DFT results

Q: What does GGA-PBEsol give for the (10-10) facet of cobalt oxide CoO [P6_3mc] (14.9 Å film) (remark: not the ground state; doubtful)?
A: The average nearest-neighbor distance is 1.860 Å, the height difference between the highest and lowest nuclei in the film is 13.51 Å and the smallest interatomic separation is 1.825 Å.

Task: estimate the HSE result for CsIO3 [Pmn2_1].
Answer: calculated Eg^dir 4.480 eV
Measurements on CsIO3 (R3m) find a band gap of 4.2 eV (powder).

Task: estimate the GGA-PBEsol result for Mg3ZrTa2Zn3Sn3 [P-1].
Answer: Ta–neighbour distance averaged over the 12 closest atoms 2.943 Å

Task: estimate the HSE result for the (11-20) surface of ZnAlSbTe [R3m] (6.5 Å film).
Answer: calculated Eg 1.21 eV

Task: estimate the r²SCAN result for Zn2AlIn2MnS8 [C2/m].
Answer: In–neighbour distance averaged over the 6 closest atoms 2.589 Å and Al–neighbour distance averaged over the 6 closest atoms 2.448 Å

Task: estimate the BEEF-vdW result for B20 NiSi.
Answer: mean density of states in a window of roughly ±0.4 eV centred on EF 0.349 states/eV per atom

Task: estimate the r²SCAN result for the (110) intermetallic Hf2TaNi surface [P4/mmm] (8.8 Å film).
Answer: work function Φ 4.21 eV

Task: estimate the GGA-PBEsol result for a substitutional Zn impurity at the Pt site (ZnPt) (site 2 of 3) in tetragonal Pt3Al [P4/mbm] (1 in 24).
Answer: ΔE_sub -0.39 eV

Q: What does DFT-LDA give for the (110) intermetallic NiBi2 surface [Pa-3] (9.2 Å film)?
A: The work function Φ is 4.34 eV.

Task: estimate the DFT-LDA result for the neutral N interstitial (N_{i}) in nickel indium carbide Ni6In2C [P4/mmm] (36-atom cell, from the pure elements) (remark: doubtful: it includes the strain energy of another functional's geometry).
Answer: formation energy E_f 0.93 eV

Task: estimate the DFT-LDA result for a neutral Cd vacancy (site 2 of 2) in Mg2Cd2Zn3O7 [R3m] (42-atom cell, from the pure elements) (remark: doubtful: it includes the strain energy of another functional's geometry).
Answer: formation energy E_f 5.52 eV

Task: estimate the r²SCAN result for a neutral Rh vacancy (VRh) (next to 10 Rh and 2 Ru) in intermetallic Ru5Rh7 [P2/m] (24-atom cell).
Answer: mean density of states in a window of roughly ±0.4 eV centred on EF 1.096 states/eV per atom

Task: estimate the GGA-PBEsol result for the magnesium mercury telluride MgHg2Te3 [Imm2] (remark: doubtful: the gap is so narrow that the bands may be inverted).
Answer: average electron effective mass 0.03 mₑ

Q: What does SevenNet-l3i5 (machine-learned potential) give for Au substituting for Mg (site 5 of 7) in Mg14ZrAl [Amm2] (1 in 28)?
A: The ΔE_sub is -1.05 eV.

Q: What does GGA-PBEsol give for intermetallic La4CuZn [P4/mmm]?
A: The formation enthalpy is -0.11 eV/atom.

Task: estimate the HSE result for the (100) facet of rhodium silicide Rh2Si [Pnma] (10.7 Å film).
Answer: mean density of states in a window of roughly ±0.2 eV centred on EF 0.502 states/eV per atom